First-principles data

With PBE, we obtain for Mo3Ni (Pm-3m) a volume per atom of 14.5 A^3/atom. Calculations on BeZnSe2 (R3m) (+1% biaxial strain in the (0001) plane) with PET-OMAD-S (machine-learned potential) yield a volume per atom of 19.9 A^3/atom. With PBE, we obtain for cubic antiperovskite Ca$_3$NSb a volume per atom of 23.1 A^3/atom. When Ca3NSb (Pm-3m) is measured, the volume is 22.87 Å³/atom (diffraction). With revTPSS, we obtain for rock-salt CsCl a volume per atom of 44.1 A^3/atom. In the lab, CsCl (Fm-3m) shows a volume of 43.24 Å³/atom (diffraction). Calculations on CdAg (Pm$\bar{3}$m) with PBEsol yield a volume per atom of 18.2 A^3/atom. As measured, it has a volume of 18.46 Å³/atom (diffraction). Calculations on cubic BAs (-1.2% biaxial strain in the (001) plane) with PET-OMat-S (machine-learned potential) yield a volume per atom of 13.7 A^3/atom. As measured, unstrained BAs (F-43m) has a volume of 13.63 Å³/atom (diffraction). Calculations on ordered Ge$_{0.5}$Si$_{0.5}$C (P$\bar{4}$m2) (+1% uniaxial strain along [001]) with GFN1-xTB (tight binding) yield a volume per atom of 11.8 A^3/atom. Calculations on LiGa2Sn (Fm-3m) with PET-OMat-S (machine-learned potential) yield a volume per atom of 21.1 A^3/atom. With PBEsol, we obtain for B3 ZnO (at 3 GPa) a volume per atom of 11.6 A^3/atom. When ZnO (P63mc) at ambient pressure is measured, the volume is 11.90 Å³/atom (298 K, diffraction). With PBE, we obtain for wurtzite CuCl (P63mc) a volume per atom of 20.1 A^3/atom. In the lab, it shows a volume of 21.25 Å³/atom (diffraction). With PW91, we obtain for alpha-LiGaO$_2$ a volume per atom of 9.2 A^3/atom. When LiGaO2 (Pna21) is measured, the volume is 10.75 Å³/atom (diffraction). Calculations on Al2GaN3 (I4/mmm) with PBEsol yield a volume per atom of 8.7 A^3/atom. Calculations on ordered W$_{0.5}$Mo$_{0.5}$N (P3m1) with PET-OMat-S (machine-learned potential) yield a volume per atom of 11.9 A^3/atom. Calculations on PdPtGe (I-4m2) with PBEsol yield a volume per atom of 16.2 A^3/atom. With PW91, we obtain for Li2CN2 (I4/mmm) (at 3 GPa) a volume per atom of 11.2 A^3/atom. Measurements on Li2CN2 (I4/mmm) at ambient pressure find a volume of 11.78 Å³/atom (diffraction). Calculations on tetragonal KHF$_2$ with PBEsol yield a volume per atom of 13.3 A^3/atom. In experiments on it, the volume is 13.68 Å³/atom (diffraction).